Calculated properties

Formula, Symmetry, Case, Theory, Remark, Result, experimental value
rhombohedral Pb2TiBiSe6, No. 148, -, PET-OMat-S (machine-learned potential), -, shear modulus (Hill average) 12.99 GPa; Young's modulus (Hill average) 34.80 GPa; elastic constant C11 51.90 GPa; elastic constant C12 24.65 GPa; elastic constant C13 32.21 GPa; elastic constant C33 43.89 GPa, -
C24H56BiI9N4, P-1, +3% uniaxial strain along [010], HLE16, -, hole mass (harmonic mean over directions) 4.619 m_e, -
rhombohedral Co4Ga3Ge, No. 146, -, DFT-PBEsol, -, volume 12.0 Å³/atom, -
CuAu-type NiPt, -, -, DFT-PBEsol, -, net magnetic moment 0.47 μB/atom, "Ni0.5Pt0.5 (alloy, Fm-3m): saturation moment per atom 0.22 μB (average moment per atom)"
rhombohedral Au3NbSe3Te, No. 160, -, DFT-r2SCAN, -, mean electron effective mass 0.25 m_e, -
tetragonal Nb2Mo5, No. 139, "under uniaxial strain of +1.6% in the [110] direction, other dimensions fixed", SG4, -, density of states within about 0.2 eV of the Fermi level 0.542 states/eV per atom, -
GdYO4, Cm, -, DFT-HSE06, -, net magnetic moment 1.17 μB/atom, -
orthorhombic Sn5Pb3Si2, No. 44, -3% equibiaxial strain in (010), DFT-r2SCAN, -, lattice constant a 4.385 Å; lattice constant b 4.684 Å; lattice constant c 31.71 Å; density 6.482 g/cm³; mean distance to the nearest neighbour 2.720 Å; shortest distance from Si to its first shell of neighbours 2.624 Å, -
monoclinic Ba2LaTaO6, No. 12, [100] axis strained uniaxially by +0.5%, DFT-HSE06, -, computed band gap 5.09 eV, -
Hg2Sn2AsSb3, Cm, -, SevenNet-l3i5 (machine-learned potential), -, formation energy 0.02 eV/atom, -
tetragonal Li4Zn3, No. 139, -, WC, -, formation energy -0.10 eV/atom, -
rhombohedral MgBi2Te4, No. 166, -, optPBE-vdW, -, bulk modulus 28 GPa, -
trigonal CV2, No. 164, [0001] axis strained uniaxially by -2.4%, HISS, -, "density of states within about 0.2 eV of the Fermi level 0.253 states/eV per atom; mean Fermi velocity 3.461 10⁵ m/s; energy relative to the unstrained cell 10.15 meV/atom; uniaxial stress, positive in tension -13.22 GPa", -
tetragonal Pb5S4Se, No. 87, -, PET-OMat-S (machine-learned potential), -, lowest optical phonon at the zone centre (negative if imaginary) 12.47 cm⁻¹, -
tetragonal BaSrMg2Si2, No. 99, [100] axis strained uniaxially by -3.6%, SCAN, -, density of states within about 0.2 eV of the Fermi level 0.068 states/eV per atom, -
hexagonal Hf4GaGeB2, No. 187, with the lattice vectors of Hf4GaGeC2, DFT-HSE06, -, density of states within about 0.2 eV of the Fermi level 0.312 states/eV per atom, -
triclinic Zr4ZnCdC, No. 2, -, SOGGA, -, density of states within about 0.4 eV of the Fermi level 0.769 states/eV per atom, -
monoclinic MgIn2Se2S2, No. 5, -, WC, -, mean electron effective mass 0.16 m_e, -
MgGeP2, Fdd2, -, PET-OMat-S (machine-learned potential), -, volume 22.6 Å³/atom, -
tetragonal RhPt2Cu4Ni, No. 139, -1% equibiaxial strain in (001), HISS+SOC, -, computed band gap 0.00 eV, -
Ni8Al2P, Immm, +1.2% uniaxial strain along [100], DFT-r2SCAN, -, lattice constant a 4.048 Å; lattice constant b 5.069 Å; lattice constant c 12.07 Å; density 7.432 g/cm³; mean distance to the nearest neighbour 2.290 Å; shortest distance from P to its first shell of neighbours 2.119 Å, -
rhombohedral Cs3TeO3F3, No. 146, -, GAM, -, volume 22.6 Å³/atom, -
ScBi3Sb2S9, P3m1, -, vdW-DF-C09, -, mean electron effective mass 0.25 m_e, -
monoclinic HgZnSe2, No. 8, [11-20] axis strained uniaxially by -1.5%, BEEF-vdW, -, "energy relative to the unstrained cell 0.901 meV/atom; uniaxial stress, positive in tension -0.658 GPa", -
Hf9Fe6CoIn14, Fm-3m, -, DFT-PBE, -, "computed gap between filled and empty bands at the mesh's k-points, which can be wider than the band gap (0 if under 0.1 eV) 0.00 eV", -
rhombohedral Ge3Si6C, No. 160, -1% equibiaxial strain in (0001), DFT-PBEsol, -, volume 18.5 Å³/atom, -
tetragonal FeNiAl2, No. 123, -, EAM (force field), -, lowest optical phonon at the zone centre (negative if imaginary) 160.8 cm⁻¹, -
tetragonal LaWO4, No. 88, -, DFT-PBEsol, -, volume 13.9 Å³/atom, -
carbon dioxide-III, -, under an applied pressure of 6 GPa, HSE06+D3, doubtful: two programs disagree under rVV10, computed band gap 8.40 eV, -
orthorhombic Ti2Cu3, No. 63, shear strain of +4.5% between the [001] and [100] directions, DFT-r2SCAN, -, net magnetic moment 0.30 μB/atom, -
monoclinic Li5AgO4, No. 12, -, PBEsol+D3, -, hole mass (harmonic mean over directions) 3.829 m_e, -
tetragonal Zr2N2O, No. 139, -, GW (G₀W₀@HSE06), -, computed band gap 2.97 eV, -